Cr23C6 (#225); DFT-LDA; lattice constant a: 10.348 Å; vs observed: a = 10.6 Å
TiMgLa2O6 (#14); r2SCAN0; lattice constant a: 5.531 Å; lattice constant b: 5.553 Å; lattice constant c: 9.574 Å; cell angle β: 125.21 degrees; vs observed: a = 5.564 Å (powder XRD, on the paper's own axes)